When tetragonal AlPS4 [I-4] (+1.5% biaxial strain parallel to (001), zero out-of-plane strain) is calculated with rSCAN, the elastic strain energy is 1.391 meV/atom and the avg. in-plane stress (+ = tension) is 0.717 GPa. When orthorhombic barium magnesium zinc selenide BaMgZnSe3 [Cmcm] is calculated with DFT-LDA, the electron effective mass is 0.34 m_0. When hexagonal Ba2Zn2SiPb [P-6m2] is calculated with MACE-MPA-0 (machine-learned potential), the mean atomic volume is 31 Å^3/atom. When Al3NPAs [P3m1] (+0.5% biaxial strain in the (11-20) plane) is calculated with DFT (PBEsol) (remark: without LO-TO splitting), the highest optical phonon frequency at Γ is 658 cm-1. When tetragonal rubidium gold sulfide RbAuS2 [P4/mbm] is calculated with BEEF-vdW, the bulk modulus B_0 is 23 GPa. When tetragonal InAsS4 [I-4] is calculated with DFT (PBEsol), the ΔE_f is -0.2 eV atom⁻¹. We ran r2SCAN meta-GGA on cubic intermetallic TiMo2Ir [F-43m] and found that its theoretical band gap is 0.0 eV. When Ta4WRe [P4/mmm] is calculated with HSE06 hybrid DFT, the theoretical band gap is 0.0 eV. When cubic magnesium beryllium telluride Mg3BeTe4 [P-43m] is calculated with DFT-LDA, the highest phonon frequency at q = 0 for the cell used in the calculation is 419.1 cm-1 and the excess enthalpy over a mechanical mixture of F-43m BeTe and F-43m MgTe is 37.43 meV/atom. We ran r2SCAN meta-GGA on orthorhombic potassium telluride KTe [Pbam] and found that its ρ is 3.836 g/cm3, its avg. NN distance r_NN is 3.168 Å, its a is 5.622 Å, its unit-cell edge length b is 10.83 Å, its lattice parameter c is 4.740 Å and its average distance from the K site to its 11 nearest neighbors is 3.683 Å. When monoclinic intermetallic NbV2Al3 [C2/m] is calculated with DFT (PBEsol), the wavenumber of the lowest-lying optical phonon at the Brillouin zone centre (negative if imaginary) is 182.4 cm-1. When tetragonal intermetallic BaPt2Li4 [I4/mmm] is calculated with HSE06 hybrid DFT, the electronic density of states near the Fermi level (within about 0.2 eV) is 0.392 states/eV per atom. We ran B3LYP on defect chalcopyrite MnGa2Se4 (-2.4% equibiaxial strain in (001)) and found that its maximum site-projected spin moment is 4.497 Bohr magnetons, its elastic strain energy is 4.591 meV/atom and its avg. in-plane stress (+ = tension) is -1.171 GPa. When unstrained MnGa2Se4 (I-4) is measured, the ordered moment is 4.8 μB (for Mn, neutron powder diffraction at 4.2 and 3 K). We ran EAM (force field) on hexagonal intermetallic AlCu [P6/mmm] (under uniaxial strain of +2.4% in the [1-100] direction, other dimensions fixed) and found that its wavenumber of the lowest-lying optical phonon at the Brillouin zone centre (negative if imaginary) is 70.72 cm-1. We ran DFT-LDA on Y4TiAl5 [P4/mmm] (remark: doubtful: it includes the strain energy of another functional's geometry) and found that its ΔE_f is -0.4 eV atom⁻¹. When ZrBr4 [P2/c] is calculated with rVV10, the ΔE_f is -1.7 eV atom⁻¹. In the lab, ZrBr4 (cubic, Pa-3) shows a formation enthalpy of -760.7 kJ/mol (298 K). When ScInN2 [R-3m] is calculated with PET-OMAD-S (machine-learned potential), the wavenumber of the lowest-lying optical phonon at the Brillouin zone centre (negative if imaginary) is 102.8 cm-1. We ran MACE-MPA-0 (machine-learned potential) on tetragonal chromium aluminum boride Cr8Al3B [P422] and found that its mean atomic volume is 12 Å^3/atom. When tetragonal intermetallic Rh2CuAl3 [P4/mmm] is calculated with LAK, the electronic density of states near the Fermi level (within about 0.2 eV) is 0.228 states/eV per atom. We ran MACE-MPA-0 (machine-learned potential) on tetragonal scandium manganese gold carbide Sc2MnAuC [P4/mmm] (under 2 GPa) (remark: not the ground state) and found that its mean atomic volume is 15 Å^3/atom. We ran r2SCAN meta-GGA on tetragonal LiBSnO4 [I-4] and found that its mean atomic volume is 11 Å^3/atom. When trigonal TaZrS3Te [P3m1] (at the lattice parameters of TaMoS3Te) is calculated with r2SCAN+D3(BJ) (remark: without LO-TO splitting), the highest optical phonon frequency at Γ is 406 cm-1. We ran DSH on orthorhombic Ba2GeSe4 [Ama2] and found that its theoretical smallest valence-to-conduction band gap at the same k-point is 3.599 eV. We ran DFT (PBEsol) on trigonal gold palladium indium antimonide Au2PdInSb [P3m1] and found that its ΔE_f is -0.1 eV atom⁻¹. We ran DFT (PBEsol) on rhombohedral intermetallic Sc2IrNi3 [R-3m] and found that its bulk modulus B_0 is 180 GPa. When tetragonal calcium rhodium gallium silicide CaRh2GaSi [I4mm] is calculated with DFT (PBEsol), the electronic density of states near the Fermi level (within about 0.2 eV) is 0.407 states/eV per atom, the Hill-averaged shear modulus G_H is 58.56 GPa, the isotropic Young's modulus in the Voigt–Reuss–Hill (VRH) scheme is 150.5 GPa, the second-order elastic constant C11 is 190.7 GPa, the second-order elastic constant C12 is 93.08 GPa and the second-order elastic constant C13 is 79.48 GPa. We ran WC on tetragonal intermetallic IrCuAl6 [P4/mmm] and found that its electronic density of states near the Fermi level (within about 0.2 eV) is 0.371 states/eV per atom. When tetragonal zirconium zinc germanide ZrZn2Ge [P4/mmm] is calculated with DFT-LDA, the theoretical band gap is 0.0 eV. We ran SOGGA11 on trigonal CaGeSeO6 [P312] (remark: doubtful: it includes the strain energy of another functional's geometry) and found that its ΔE_f is -1.3 eV atom⁻¹. When cubic francium cesium lead fluoride FrCsPb2F6 [Fm-3m] is calculated with HSE06 hybrid DFT, the wavenumber of the lowest-lying optical phonon at the Brillouin zone centre (negative if imaginary) is -52.72 cm-1. We ran DFT (PBEsol) on tetragonal intermetallic TaIrCoNi [I-4m2] and found that its second-order elastic constant C12 is 221.0 GPa, its second-order elastic constant C13 is 233.7 GPa, its second-order elastic constant C33 is 371.8 GPa, its second-order elastic constant C44 is 138.6 GPa, its maximum site-projected spin moment is 0.640 Bohr magnetons and its Hill-averaged Poisson ratio is 0.325. We ran r2SCAN+D3(BJ) on tetragonal tantalum telluride Ta2Te [P4/nmm] and found that its ΔE_f is -0.2 eV atom⁻¹.